Computed values

intermetallic Ca5YMg4 (Pmmm) by DFT (r2SCAN) => largest local spin moment inside an integration sphere 0.57 Bohr magnetons
intermetallic Sc3Fe2Ga6 (Pnma) by DFT (r2SCAN) => largest local spin moment inside an integration sphere 2.53 Bohr magnetons, E(best non-AM order) − E(best AM order) -12 meV per magnetic atom
intermetallic MnSn2 (I4/mcm) by DFT (r2SCAN) => largest local spin moment inside an integration sphere 3.58 Bohr magnetons [experiment: ordered moment = 2.36 μB (CuAl2 (C16) type, for Mn, 77 K, neutron diffraction)]
Rb2PbPuTe4 (P2/m) by r2SCAN+rVV10 => largest local spin moment inside an integration sphere 4.60 Bohr magnetons
LiFePO4 (Cmcm) by r2SCAN+U => largest local spin moment inside an integration sphere 3.46 Bohr magnetons, avg. spin splitting (VBM − 1 eV to VBM) 0.003 eV, avg. spin splitting (CBM to CBM + 1 eV) 0.011 eV, E(best non-AM order) − E(best AM order) 0.6 meV per magnetic atom [experiment: LiFePO4 (olivine, Pnma): ordered moment = 3.93 μB (single crystal, for Fe, 10 K, single-crystal neutron diffraction)]
Mn3CrS8 (R-3m) by r2SCAN+rVV10 => largest local spin moment inside an integration sphere 2.90 Bohr magnetons
C6H14Mn2N2O10P2 (P21/c) by r2SCAN+rVV10 => largest local spin moment inside an integration sphere 4.14 Bohr magnetons, E(best non-AM order) − E(best AM order) -7.3 meV per magnetic atom
intermetallic YMnFe (Imma) by DFT (r2SCAN) => largest local spin moment inside an integration sphere 3.65 Bohr magnetons, E(best non-AM order) − E(best AM order) -61 meV per magnetic atom
NbCoGe (Pnma) by DFT (r2SCAN) => largest local spin moment inside an integration sphere 0.55 Bohr magnetons
BaFe2AmO5 (barium iron americium oxide) (P4/mmm) by r2SCAN+U => largest local spin moment inside an integration sphere 5.52 Bohr magnetons
CsFe(CO3)2 (R-3) by r2SCAN+U => largest local spin moment inside an integration sphere 4.06 Bohr magnetons
T-phase BiFeO3 by r2SCAN+U => largest local spin moment inside an integration sphere 3.73 Bohr magnetons [experiment: BiFeO3 (R3c): ordered moment = 3.8 μB (for Fe, approximate)]
intermetallic MoPt9In2 (P4/mmm) by DFT (r2SCAN) => largest local spin moment inside an integration sphere 0.73 Bohr magnetons
AlAm2TaO6 (aluminum americium tantalum oxide) (I4/m) by DFT (r2SCAN) => largest local spin moment inside an integration sphere 6.24 Bohr magnetons
intermetallic ScMg4Hf (P4/mmm) by DFT (r2SCAN) => largest local spin moment inside an integration sphere 0.35 Bohr magnetons
Na2Mn(CO3)2 (R-3) by r2SCAN+U => largest local spin moment inside an integration sphere 4.28 Bohr magnetons
GdAgO2 (P63/mmc) by DFT (r2SCAN) => largest local spin moment inside an integration sphere 6.86 Bohr magnetons, E(best non-AM order) − E(best AM order) -4.5 meV per magnetic atom